[GGA-PBE] Ge3Si (P3m1): unit-cell edge length a = 4.012 angstrom, c lattice constant = 13.17 angstrom, mass density = 4.450 g/cm^3, mean distance to the closest neighbouring atom = 2.450 angstrom
[MS2] Cu₄SrAs₂ (R3̄m), -2% biaxial strain parallel to (0001): density of states within about 0.2 eV of the Fermi energy = 0.272 states/eV per atom
[GGA-PBEsol] Zn₂HgSeTe₂ (P3m1), +1.5% biaxial strain parallel to (101̄0): mean atomic volume = 28.6 Å³ per atom
[GGA-PBE] Zr₂PtHfTe₈, two-dimensional structure: mean distance to the closest neighbouring atom = 2.829 angstrom, vertical height h between the lowest and highest atoms = 3.585 angstrom, unit-cell edge length a = 7.881 angstrom, b = 13.65 angstrom, Pt-site bond length averaged over the 6 nearest neighbours = 2.784 angstrom
[GGA-PBEsol] Al₃Ga₂YN₆ (P3m1), +2% biaxial strain parallel to (112̄0): hole effective mass m_h* harmonically averaged over directions = 0.517 m_0
[LDA] ReWS₃Te (P3m1) (remark: doubtful: it includes the strain energy of another functional's geometry): heat of formation = -0.59 eV per atom
[SevenNet-0 (machine-learned potential)] InAuS₂ (P3m1) (remark: doubtful: it includes the strain energy of another functional's geometry): heat of formation = -0.30 eV per atom
[GGA-PBE] MoO₂Br₂, two-dimensional structure, +0.5% equibiaxial in-plane strain: mean distance to the closest neighbouring atom = 2.030 angstrom, vertical height h between the lowest and highest atoms = 4.827 angstrom, smallest first-neighbour distance of molybdenum = 1.732 angstrom
[GGA-PBEsol] TiPbCSn (P3m1): unit-cell edge length a = 3.408 angstrom, c lattice constant = 16.24 angstrom, mass density = 7.846 g/cm^3, mean distance to the closest neighbouring atom = 2.395 angstrom, smallest first-neighbour distance of tin = 2.119 angstrom, distance from Sn to its farthest first-shell neighbor = 2.138 angstrom
[GLLB-SC] h-BN (P6₃/mmc), ε_[0001] = -0.8%, uniaxial: theoretical bandgap energy = 6.29 eV; vs experiment: unstrained BN (hexagonal, P63/mmc): band gap 6.4 eV (approximate)
[SevenNet-0 (machine-learned potential)] Zr10Al3Sn3 (P-62m): G_VRH = 31.11 GPa, E_VRH = 84.24 GPa, C11 = 147.6 GPa, C12 = 85.11 GPa, C13 = 69.77 GPa, C33 = 126.9 GPa
[rev-vdW-DF2] TiWTe₄ (P6̄m2): density of states within about 0.2 eV of the Fermi energy = 0.346 states/eV per atom
[LDA] orthorhombic tridymite (SiO₂) (C222₁), ε_[010] = +2%, uniaxial: energy difference ΔE with respect to the unstrained lattice = 1.309 meV atom⁻¹, σ (uniaxial, tension positive) = 1.641 GPa
[PET-OMat-S (machine-learned potential)] CGe₂Si₇ (R3m): minimum optical phonon frequency ω_min at the Γ point (imaginary modes negative) = 65.71 cm^-1
[GGA-PBEsol] LaB₂ (P6/mmm), +3% biaxial strain parallel to (112̄0): ε_zz (z normal to the (112̄0) plane) = -2.990 %
[GGA-PBE] TiC (P6̄m2): heat of formation = -0.23 eV per atom; vs experiment: TiC (Fm-3m): formation enthalpy -183.7 kJ/mol (298 K, composition close to stoichiometric)
[GGA-PBEsol] RuGe2 (Cmce): heat of formation = -0.14 eV per atom
[GGA-PBEsol] Al₃CoNbTi (Amm2): density of states within about 0.2 eV of the Fermi energy = 0.758 states/eV per atom, spin polarization near E_F = -8.93 %, largest on-site spin moment = 0.613 μB
[optB88-vdW] WTiLi₂O₆ (R3) (remark: doubtful): electron band mass = 1.44 m_0
[GGA-PBE] ScInN2 (R-3m), -0.5% biaxial strain in the (0001) plane: energy difference ΔE with respect to the unstrained lattice = 0.883 meV atom⁻¹, average in-plane stress (σ_xx + σ_yy)/2 (tensile > 0) = -2.103 GPa
[RPBE] cubic TiSrO₃ (Pm3̄m): mean atomic volume = 12.6 Å³ per atom; vs experiment: volume 11.91 Å³/atom (diffraction)
[PET-OMat-S (machine-learned potential)] Co₂NCl (P4̄m2): heat of formation = 0.01 eV per atom
[PBE+D3(BJ)] ordered ZrS₀.₅Se₀.₅Te (P3m1) (remark: doubtful): mean atomic volume = 25.8 Å³ per atom
[WC] Fe4Co3Ni (Cmmm), -1.5% biaxial strain in the (001) plane: total magnetic moment per atom = 2.06 μB per atom
[GGA-PBEsol] NbTiO₄ (I4̄m2), ε_[001] = +3%, uniaxial: total magnetic moment per atom = 0.11 μB per atom
[GGA-PBEsol] Ta₂O₅ (Pmmn): unit-cell edge length a = 3.838 angstrom, b = 12.99 angstrom, c lattice constant = 3.869 angstrom, mass density = 7.606 g/cm^3, distance from Ta to its farthest first-shell neighbor = 2.193 angstrom; vs experiment: Ta2O5 (β (orthorhombic)): density 8.18 g/cm³ (296 K)
[r²SCAN] VTaP₂ (P4/mmm) (remark: not the ground state; doubtful): mean atomic volume = 15.9 Å³ per atom
[LDA] YHg (Pm3̄m): mean atomic volume = 23.9 Å³ per atom; vs experiment: volume 24.92 Å³/atom (diffraction)
[PET-OMAD-S+D3(BJ) (machine-learned potential)] ordered Sc₀.₇₅In₀.₂₅N (R3̄m), -3% biaxial strain parallel to (0001): energy difference ΔE with respect to the unstrained lattice = 29.79 meV atom⁻¹, average in-plane stress (σ_xx + σ_yy)/2 (tensile > 0) = -15.03 GPa
[GGA-PBE] Ni (Fm3̄m): total magnetic moment per atom = 0.65 μB per atom; vs experiment: saturation moment per atom 0.605 μB
[GGA-PBE] fcc Co: density of states within about 0.2 eV of the Fermi energy = 1.178 states/eV per atom, ⟨v_F⟩ = 3.730 10⁵ m/s, spin polarization near E_F = -73.53 %, G_VRH = 103.5 GPa, E_VRH = 267.2 GPa, C11 = 296.4 GPa; vs experiment: Young's modulus 199.7 GPa (β (fcc), 298 K), C11 225 GPa (298 K); Co (P63/mmc): shear modulus 75 GPa
[PBE+D3(BJ)] SbVSe₂Te₂ (P2/m): unit-cell edge length a = 5.943 angstrom, b = 3.660 angstrom, c lattice constant = 7.007 angstrom, mass density = 6.384 g/cm^3, mean distance to the closest neighbouring atom = 2.613 angstrom, β (conventional cell) = 91.26 °